Simulation summary

Calculations on BiLi2Rb4Sb (Amm2) (ε_[001] = -1.5%, uniaxial) with GW (G₀W₀@r2SCAN) yield a calculated min. direct gap of 1.551 eV.

With HSE06, we obtain for Pb2CdSeTe2 (I-4m2) a calculated min. direct gap of 1.492 eV.

Calculations on SrCaO2 (I41/amd) (+3% uniaxial strain along [110], other dimensions held) with HSEsol yield a calculated min. direct gap of 4.856 eV.

With HSE06, we obtain for HfZrGe2O8 (Immm) (pressure: 5 GPa) a calculated min. direct gap of 3.350 eV.

Calculations on CdMg3S3Se (R3m) with revM06 yield a calculated min. direct gap of 4.715 eV.

Calculations on AlBN2 (Pmc21) (+1% equibiaxial strain in (001)) with r2SCAN yield a calculated min. direct gap of 5.105 eV.

With HSE12, we obtain for InGa2SbAs2 (Imm2) a calculated min. direct gap of 0.671 eV and a hole eff. mass (directional harmonic avg.) of 0.102 m0.

Calculations on half-Heusler BiRhHf (at the lattice parameters of HfRhSb) with PBEsol yield a calculated min. direct gap of 0.727 eV.

Calculations on γ-tellurium dioxide (P212121) (ε_[100] = -1.2%, uniaxial) with revPBE0 yield a calculated min. direct gap of 5.234 eV. In the lab, unstrained TeO2 (alpha-TeO2 (paratellurite), P41212) shows a smallest direct gap of 3.79 eV (powder, diffuse reflectance spectroscopy).

Calculations on wurtzite magnesium telluride (+1.5% shear deformation between [11-20] and [1-100]) with HSE06 yield a calculated min. direct gap of 3.267 eV. Measurements on unstrained MgTe (β, wurtzite, P63mc) find a band gap of 3.49 eV (direct).

With WC, we obtain for ScY2GaN4 (Cm) a calculated min. direct gap of 1.264 eV.

Calculations on rutile SnO2 (P42/mnm) (+1.5% biaxial strain in the (100) plane) with vdW-DF-C09 yield a calculated min. direct gap of 0.391 eV. In the lab, unstrained SnO2 (P42/mnm) shows a band gap of 3.5 eV (approximate).

Calculations on Ga2Al2BAs5 (R3m) (+1% biaxial strain in the (10-10) plane) with MGGAC yield a calculated min. direct gap of 0.915 eV.

With LMBJ, we obtain for HgRb2Te (Fm-3m) a calculated min. direct gap of 2.842 eV.

With GLLB-SC, we obtain for sodium metaborate (Cmc21) a calculated min. direct gap of 8.775 eV.

Calculations on BaBO3 (P1) with LDA yield a calculated min. direct gap of 3.879 eV.

Calculations on Ga2InBPN3 (Cm) with HSE06 yield a calculated min. direct gap of 0.656 eV and a hole eff. mass (directional harmonic avg.) of 0.283 m0.

With sX-LDA, we obtain for CaZn2Se3 (P3m1) a calculated min. direct gap of 2.156 eV.

With HSE06, we obtain for CaGe3S4 (Pm) (-1.2% equibiaxial strain in (010)) a calculated min. direct gap of 1.022 eV.

With PBEsol, we obtain for Au4NaRbP2 (I-4) a calculated min. direct gap of 0.420 eV.

With HLE17, we obtain for Ge2SnS3Se3 (P3m1) a calculated min. direct gap of 0.721 eV.

With HSE06, we obtain for Ag2SrBaP2 (P-3m1) a calculated min. direct gap of 1.022 eV and a hole eff. mass (directional harmonic avg.) of 0.137 m0.

Calculations on Zr3S3SeTe2 (Cm) (+3% equibiaxial strain in (001)) with HSE06+D3(BJ) yield a calculated min. direct gap of 1.089 eV.

With DD-r2SCANH, we obtain for Li2TlBiBr6 (R-3) a calculated min. direct gap of 4.737 eV.

Calculations on Ga5PAs4 (Imm2) with MS2 yield a calculated min. direct gap of 1.184 eV. In experiments on GaP0.2As0.8 (alloy, F-43m), the band gap is 1.65 eV (300 K, direct, electroreflectance).

With HISS, we obtain for SnGe4Si (Imm2) (pressure: 3 GPa) a calculated min. direct gap of 0.928 eV.

Calculations on BeCd2SeTe2 (Imm2) with HSE06 yield a calculated min. direct gap of 1.729 eV.

With HSE12, we obtain for Ga2Te5 (I4/m) a calculated min. direct gap of 1.913 eV. Experiment gives Ga2Te5 (I4/m) a smallest direct gap of 1.36 eV (film, optical absorption corrected for scattering).

Calculations on SrAg2PbCl6 (R-3) (+1.5% uniaxial strain along [1-100]) with MN12-SX yield a calculated min. direct gap of 4.740 eV.

With AM05, we obtain for Zn3Se2Te (Imm2) (+3% equibiaxial strain in (001)) a calculated min. direct gap of 0.960 eV.

With DSH, we obtain for Zn3S2Se (R3m) (+1.5% equibiaxial strain in (0001)) a calculated min. direct gap of 3.259 eV.

Calculations on YHBr2 (P63/mmc) (+1.2% equibiaxial strain in (0001)) with rVV10 yield a calculated min. direct gap of 3.357 eV.